Calculated properties

Crystal	Space group	Method	Remark	Result	measured
Pd$_2$InAl	P4/mmm	vdW-DF-cx	-	density of states within about 0.2 eV of the Fermi energy 0.334 states/eV per atom	-
fcc iridium	-	PBEsol	-	density of states within about 0.2 eV of the Fermi energy 0.913 states/eV per atom; mean Fermi velocity ⟨v$_F$⟩ 7.899 10⁵ m/s; Drude ħω_p (rms average over x, y and z) 10.74 eV; ρ × λ (directional average) 3.674 10⁻¹⁶ Ω m²	Ir (Fm-3m): product of resistivity and mean free path 3.8 10⁻¹⁶ Ω m² (film, 295 K, by Fuchs' model, Fuchs-Sondheimer fit of resistivity against thickness)
PbVO$_2$H	P4/mmm	r²SCAN+rVV10	not the ground state	density of states within about 0.2 eV of the Fermi energy 0.368 states/eV per atom; spin polarization near the Fermi level 96.67 %; maximum site-projected spin moment 1.806 μB	-
CuGaSn	Fmmm	PBEsol	-	density of states within about 0.2 eV of the Fermi energy 0.380 states/eV per atom; polycrystalline shear modulus in the Voigt-Reuss-Hill approximation 16.22 GPa; Hill-averaged Young's modulus 45.61 GPa; Drude ħω_p (rms average over x, y and z) 8.238 eV; ρ × λ (directional average) 8.456 10⁻¹⁶ Ω m²; ν (Hill average) 0.406	-